At the LDA level, ZnTe (P6422) (+1.5% biaxial strain in the (0001) plane) (remark: without LO-TO splitting) shows a highest-frequency Γ mode without LO–TO splitting of 203 1/cm. When unstrained ZnTe (zinc blende, F-43m) is measured, the highest zone-centre phonon is 177 cm⁻¹ (single crystal, 300 K, off-resonance Raman). At the PET-OMat-S (machine-learned potential) level, MoRuSe$_{2}$Te$_{2}$ (P2/m, no. 10) (remark: without LO-TO splitting) shows a highest-frequency Γ mode without LO–TO splitting of 236 1/cm. At the rev-vdW-DF2 level, beta-WC (-1.5% biaxial strain in the (110) plane) (remark: without LO-TO splitting) shows a highest-frequency Γ mode without LO–TO splitting of 471 1/cm. According to PET-MAD-S 1.6 (machine-learned potential), B1 AlN (+1.6% biaxial strain in the (111) plane) (remark: without LO-TO splitting) has a highest-frequency Γ mode without LO–TO splitting of 408 1/cm. Measurements on AlN (F-43m) find a highest zone-centre phonon of 646 cm⁻¹ (film, infrared spectroscopic ellipsometry).